First-principles data

CoAlO₃ (R-3, no. 148), external pressure of 6 GPa | GGA-PBEsol (remark: doubtful) | static permittivity: 12.1
alpha-cristobalite SiO₂ (P4₁2₁2, no. 92) | GGA-PBEsol | static permittivity: 4.0; vs observed: static permittivity = 3.81 (cristobalite, ceramic, microwave frequency)
AlGaP₂ (P3m1, no. 156) | r2SCAN+D3(BJ)-ATM | static permittivity: 10.4
Ba₂S₃ (I4₁md, no. 109), uniaxial [001] strain of +1.5% | GGA-PBEsol | static permittivity: 14.7
MgZn3O4 (Pmm2), -0.75% biaxial strain in the (001) plane | GGA-PBE (remark: doubtful) | static permittivity: 9.1
rock-salt LiCl, (111) plane strained biaxially by +3% | GGA-PBEsol | static permittivity: 13.9; vs observed: unstrained LiCl (Fm-3m): static permittivity = 11.05 (static)
YAlO₃ (R-3c, no. 167) | GGA-PBEsol | static permittivity: 56.5; vs observed: YAlO3 (Pnma): static permittivity = 15.7 (at 10 GHz)
layered hexagonal AlN | GGA-PBEsol | static permittivity: 19.2; vs observed: AlN (wurtzite, P63mc): static permittivity = 8.8
8H-SiC (P63mc), +3% biaxial strain in the (0001) plane, other dimensions held | GGA-PBEsol | static permittivity: 10.9; vs observed: unstrained SiC (cubic): static permittivity = 9.72 (298 K, from infrared)
zinc-blende AlP (F-43m, no. 216), external pressure of 1.5 GPa | GGA-PBEsol | static permittivity: 10.4; vs observed: AlP (zincblende, F-43m) at ambient pressure: static permittivity = 9.8
Ge₅SiN₈ (I-4, no. 82) | LDA | static permittivity: 11.2
C (Fd-3m, no. 227), (001) plane strained biaxially by -1.5% | r2SCAN+D3(BJ)-ATM | static permittivity: 5.7; vs observed: unstrained C (Fd-3m): static permittivity = 5.7 (roughly)
PbFI (P4/nmm, no. 129) | GGA-PBEsol | static permittivity: 36.1
ilmenite NaSbO₃ (R-3, no. 148) | GGA-PBE | static permittivity: 8.1
LiBiO₂ (P4mm, no. 99), (100) plane strained biaxially by +4.5% | PBE+D3(BJ) | static permittivity: 19.2
InAl₅N₆ (P3m1, no. 156), external pressure of 5 GPa | GGA-PBEsol | static permittivity: 9.2